Calculated properties

LDA gives a two-dimensional crystal of rhombohedral tungsten disulfide (5 monolayers) (remark: doubtful) an ionization potential (IP) of 5.37 eV. Experimentally, WS2 (R3m) has an ionisation energy of 5.74 eV (film, 1 layer).
r2SCAN gives the (001) surface of low cristobalite (silica) (slab thickness = 15.8 Å) an E$_{vac}$ − E$_{CBM}$ of 3.86 eV. In experiments on SiO2 (amorphous), the electron affinity is 0.9 eV (300 K, approximate).
PBE gives a (10-11)-oriented film of AlB$_{2}$ (aluminum diboride) (approx. thickness 12 Å, Zr instead of the outermost Al) an electronic DOS in a window of about ±0.2 eV centered on the Fermi energy of 0.203 states/eV per atom.
rev-vdW-DF2 gives neutral interstitial Nb in trigonal NbSeTe (P3m1) (supercell size: 36 atoms) an electronic DOS in a window of about ±0.4 eV centered on the Fermi energy of 0.564 states/eV per atom.
r2SCAN gives In incorporated on the Al sublattice in hexagonal SrAlSi (P-6m2) (1 of 8 replaced) a substitution energy E$_{sub}$ of 0.17 eV.
PBEsol gives monoclinic Hg$_{3}$S$_{2}$Se(010) surface (Cm) (slab thickness = 12.6 Å) an E$_{vac}$ − E$_{CBM}$ of 5.04 eV.
SCAN gives Nb incorporated on the Ta sublattice in cubic GaTa$_{4}$Se$_{8}$ (F-43m) (25% Nb-doped) (remark: doubtful) an electronic DOS in a window of about ±0.4 eV centered on the Fermi energy of 0.368 states/eV per atom.
PBEsol predicts that a neutral S vacancy (next to 2 Sn and 1 Ti) in TiSn3S4Se4 (C2/m) (24-atom cell) has an average outward breathing displacement of the defect's nearest neighbours of 0.213 Å and a largest host-atom relaxation distance of 0.533 Å.